DFT results

Within LDA, Sn3Ge2 (P4/mbm) (-0.5% uniaxial strain along [110]) is found to have a mean atomic volume of 23 Å^3/atom. Within HSE03, a sheet of HfZrTiS6 is found to have a calculated minimum direct band gap of 1.866 eV. NbW₂Mo₃S₆Se₆ (P6̄2m) (-1.5% uniaxial strain along [0001]) was studied in rev-vdW-DF2, where its strain averaged over the two transverse directions equals 0.089 %. Within PET-OMAD-S (machine-learned potential), magnesium titanium trioxide (P4mm) (at 5 GPa) is found to have a mean atomic volume of 11 Å^3/atom. Measurements on MgTiO3 (R-3) at ambient pressure find a volume of 10.25 Å³/atom (diffraction). Within PBE+U, CoIn2O4 (Fd-3m) is found to have a mean atomic volume of 13 Å^3/atom. Within EAM (force field), Co₃Ni₄Cu (P4mm) (+2% uniaxial strain along [100]) is found to have a mean atomic volume of 11 Å^3/atom. CePt₂Si₂ (P4/nmm) was studied in PBEsol (remark: doubtful: it includes the strain energy of another functional's geometry), where its formation energy equals -1.1 eV per atom. Sn₂GeSi₃N₈ (Pm) (-0.5% biaxial strain in the (001) plane) was studied in PBEsol, where its mean atomic volume equals 13 Å^3/atom. Within r2SCAN, Ga₃P₂Sb (P3m1) is found to have a mean atomic volume of 23 Å^3/atom. Within PBE+D3(BJ), tellurium (Pm3̄m) is found to have a mean atomic volume of 31 Å^3/atom. As measured, Te (P3221) has a volume of 33.77 Å³/atom (diffraction). W₃Co₃Ge₂Si (P6̄2m) was studied in PBEsol, where its ρ equals 12.91 g/cm³, its average nearest-neighbour interatomic distance equals 2.385 Å, its unit-cell edge length a equals 5.983 Å, its unit-cell parameter c equals 3.741 Å and its mean distance d_avg of the 15 nearest atoms from the W site equals 2.822 Å. Within PBEsol, Sc₅AlN₆ (C2/m) is found to have a mean atomic volume of 11 Å^3/atom. LuScSi₂O₇ (C2) (+3.6% biaxial strain in the (100) plane) was studied in MACE-MPA-0 (machine-learned potential), where its mean atomic volume equals 13 Å^3/atom. Ga₅ScN₆ (R3) was studied in GFN1-xTB (tight binding) (remark: without LO-TO splitting), where its maximum zone-center phonon frequency (no LO-TO splitting) equals 522 1/cm. OsSbS (P2₁/c) (+3% uniaxial strain along [100]) was studied in HSE06@PBE, where its calculated VBM–CBM gap equals 1.8 eV. Measurements on unstrained OsSbS (P21/c) find a band gap of 1.2 eV (thermal gap, from data above 700 K, resistivity vs temperature). SbFeO₃ (P4mm) was studied in PET-OMat-S (machine-learned potential) (remark: not the ground state), where its lowest Γ-point phonon frequency excluding acoustic modes (imaginary reported as negative) equals -126.6 1/cm.